the (100) tetragonal MnAuZn₂ surface (space group I4̄m2) (4.0 Å thick) was studied in vdW-DF2, where its magnetic moment equals 1.04 Bohr magnetons per atom. Within r2SCAN meta-GGA, the (010) monoclinic VNiGe surface (space group P2₁/m) (10.1 Å thick) is found to have a near-Fermi-level density of states (DOS, window half-width ≈ 0.2 eV) of 0.748 states/eV per atom. Within r2SCAN meta-GGA, the neutral N vacancy (next to 6 Hf) in cubic ScHf₃N₄ (space group Pm3̄m) (calculated in a cell of 32 atoms) is found to have an average outward displacement of the defect's nearest neighbors of 0.007 angstrom and a largest displacement of a host atom of 0.020 angstrom. Within HSE06 hybrid DFT, the (110) tetragonal SrLa₂ surface (space group I4/mmm) (13.2 Å thick) (remark: doubtful: it includes the strain energy of another functional's geometry) is found to have a surface energy γ of 0.58 J/m². orthorhombic IrAgPtNiAl₄ (space group Amm2) was studied in DFT (PBEsol), where its E_form equals -0.62 eV per atom. Within DD-RSH-CAM, monoclinic SrPbHf₂O₆ (space group Cm) is found to have a calculated VBM–CBM gap of 4.57 eV. The neutral Sc vacancy in tetragonal ScTi₂Co₃ (space group P4/mmm) (calculated in a cell of 24 atoms) was studied in r2SCAN meta-GGA (remark: doubtful), where its average outward displacement of the defect's nearest neighbors equals 0.006 angstrom and its largest displacement of a host atom equals 0.089 angstrom. Within r2SCAN meta-GGA, the (110) tetragonal Pd₄Te surface (space group P4̄2₁c) (7.6 Å thick) is found to have a near-Fermi-level density of states (DOS, window half-width ≈ 0.2 eV) of 0.662 states/eV per atom. Within r2SCAN meta-GGA, tetragonal ScRu₂P₂ (space group I4/mmm) is found to have a unit-cell parameter a of 3.989 angstrom and a c lattice constant of 9.221 angstrom. Ge substituting for Ga (site 2 of 3) in Ag3Ga2AlSe6 (space group I-4) (1 in 4) was studied in DFT (PBEsol), where its ΔE_sub equals 1.49 eV. the (110) cubic YAuAgAl surface (space group F4̄3m) (7.1 Å thick) was studied in DFT (PBEsol), where its near-Fermi-level density of states (DOS, window half-width ≈ 0.2 eV) equals 0.651 states/eV per atom. Within DFT (PBEsol), a substitutional Nb impurity at the vanadium site in hexagonal CaVB₄ (space group P6/mmm) (on 1 of 4 sublattice sites) is found to have a near-Fermi-level density of states (DOS, window half-width ≈ 0.4 eV) of 0.322 states/eV per atom. A substitutional Ga impurity at the Al site (next to 3 P and 1 Si) in trigonal AlSiP (space group P3m1) (on 1 of 18 sublattice sites) was studied in DFT (PBEsol), where its ΔE_sub equals 0.20 eV. Within MACE-MPA-0 (machine-learned potential), monoclinic Nb₆Co₅Rh (space group C2/m) is found to have a highest zone-center phonon frequency of the computed cell of 226.3 cm-1. Within HSE06 hybrid DFT, hexagonal Mg₂Ni₃As (space group P6₃/mmc) is found to have a near-Fermi-level density of states (DOS, window half-width ≈ 0.4 eV) of 0.371 states/eV per atom. Within r2SCAN+rVV10, a substitutional Lu impurity at the Sn site in cubic BaSnO₃ (space group Pm3̄m) (on 1 of 8 sublattice sites) is found to have a calculated largest eigenvalue gap in the neighborhood of the Fermi level of 2.568 eV and a calculated HOMO-LUMO energy gap ΔEHL of 0.000 eV. When undoped BaSnO3 (perovskite, Pm-3m) is measured, the band gap is 3.1 eV. Within DFT (PBEsol), D019 MoIr₃ is found to have a cell volume per atom of 14.2 Å3/atom. Measurements on it find a volume of 14.29 Å³/atom (diffraction). orthorhombic LaPd (space group Pnma) was studied in HSE06 hybrid DFT, where its near-Fermi-level density of states (DOS, window half-width ≈ 0.4 eV) equals 0.588 states/eV per atom. Within DFT (PBEsol), Cs2SnF6 (space group Fm-3m) is found to have a static relative permittivity of 7.2. A substitutional Ga impurity at the Ti site in rhombohedral MgTiF₆ (space group R3̄) (on 1 of 4 sublattice sites) was studied in r2SCAN meta-GGA, where its total spin moment per cell equals 1 μ_B and its max. atomic spin moment ms equals 0.141 μ_B. Within PBEsol+DMFT, trigonal WMo₂O₈ (space group P3̄m1) is found to have a max. long-lived d moment (PM state) of 0.097 μ_B, a largest equal-time local magnetic moment of any d shell of 1.592 μ_B and a mass enhancement m*/m of 1.070. Within r2SCAN meta-GGA, Re substituting for Mn in quadruple perovskite CaCu3Mn4O12 (space group Im-3) (1 in 8) (remark: doubtful: the run may have ended in a false, metastable or unconverged electronic or spin state) is found to have a calculated HOMO-LUMO energy gap ΔEHL of 0.000 eV. The (100) surface of Sr2MgZnBi4 (space group I-4m2) (4.5 Å film) was studied in DFT (PBEsol), where its surface energy γ equals 0.51 J/m². Within HSE06 hybrid DFT, a substitutional Sb atom in rhombohedral Bi (on 1 of 32 sublattice sites) (remark: doubtful) is found to have a near-Fermi-level density of states (DOS, window half-width ≈ 0.4 eV) of 0.109 states/eV per atom. Within DFT-LDA, tetragonal CoCu₅Al (space group I4mm) is found to have a magnetic moment of 0.00 Bohr magnetons per atom. The (100) surface of BaCaPt (space group P4/nmm) (7.1 Å film) was studied in optPBE-vdW (remark: doubtful: it includes the strain energy of another functional's geometry), where its surface energy γ equals 0.54 J/m². Within SOGGA11, a neutral Al-on-Rh antisite in RhCo3Al4 (space group P4/mmm) (32-atom cell) (remark: doubtful) is found to have a near-Fermi-level density of states (DOS, window half-width ≈ 0.4 eV) of 0.530 states/eV per atom and a total spin moment per cell of 0.072 μ_B. Within r2SCAN+rVV10, a substitutional Hg impurity at the Zn site (site 2 of 3) in orthorhombic CsCdZn₃As₃ (space group Pmm2) (on 1 of 12 sublattice sites) is found to have a calculated HOMO-LUMO energy gap ΔEHL of 0.175 eV. Within DFT-LDA, a substitutional Bi impurity at the Cd site in tetragonal LiCd₂GaS₄ (space group I4̄2m) (on 1 of 8 sublattice sites) (remark: doubtful: the moment doesn't fit the electron count, so bands are partly filled on this k-mesh) is found to have a total spin moment per cell of 0.765 μ_B and a max. atomic spin moment ms of 0.136 μ_B. Within AM05, monoclinic Hf₂ZrTiO₂ (space group C2/m) is found to have a calculated VBM–CBM gap of 0.00 eV. trigonal ZrNbCAs (space group P3̄m1) was studied in r2SCAN meta-GGA, where its unit-cell parameter a equals 3.395 angstrom and its c lattice constant equals 12.28 angstrom. Within HSE06 hybrid DFT, the (110) tetragonal Sc₃NiZn₂ surface (space group P4/mmm) (4.6 Å thick) is found to have a near-Fermi-level density of states (DOS, window half-width ≈ 0.2 eV) of 0.799 states/eV per atom.